Simulation summary

SnSc2CdO6 (P-6m2, hexagonal) | DFT (r2SCAN) | mean atomic volume 13.3 Å3/atom
InAg (P4mm, tetragonal), Cmm2 symmetry before relaxation | MACE-MPA-0 (machine-learned potential) (remark: doubtful: it relaxed to a cell whose proportions differ from the given one's by over 8%) | mean atomic volume 21.6 Å3/atom
Ga4Mn (Im-3m, cubic) | DFT (r2SCAN) | largest on-site spin moment 2.101 μB; vs lab value: ordered moment = 0.8 μB (cubic PtHg4 type, for Mn, 1.5 K, neutron powder diffraction)
BaCaTi2O6 (Fm-3m) | PBEsol+U (remark: doubtful) | hole effective mass (harmonic mean over directions) 1.116 mₑ
RbTl2Bi (Fm-3m), +1.6% biaxial strain in the (001) plane | CHGNet 0.3.0 (machine-learned potential) | strain energy 0.175 meV atom⁻¹ | average in-plane stress (σ_xx + σ_yy)/2 (tensile > 0) 0.070 GPa
ReMoSe4 (P-6m2, hexagonal) | DFT-LDA (remark: doubtful: it includes the strain energy of another functional's geometry) | ΔH_f -0.42 eV per atom
In4AgNi (I422, tetragonal) | DFT (PBE) (remark: without LO-TO splitting) | maximum zone-center phonon frequency (no LO-TO splitting) 185 cm-1
In3Ga5TeSe7 (Cm) | HSE06@PBE | theoretical E_g 1.10 eV
rock-salt HfC (Fm-3m, cubic), biaxially strained by +1% in the (001) plane | DFT (PBEsol) (remark: without LO-TO splitting) | maximum zone-center phonon frequency (no LO-TO splitting) 464 cm-1
ordered In0.75Ga0.25P0.25Sb0.75 (Pmm2, orthorhombic), biaxially strained by +1.5% in the (001) plane | DFT (PBEsol) | lowest q = 0 optical phonon frequency ν_opt (minus sign if imaginary) 35.89 cm-1
ordered MnGa0.5Al0.5 (Pmmm, orthorhombic), alternating spin-up and spin-down (010) planes | DFT-LDA | magnetization M 0.00 μ_B/atom
Te2As2S (C2/m, monoclinic), biaxially strained by +1.2% in the (100) plane | PBE+D3(BJ) | mean atomic volume 25.1 Å3/atom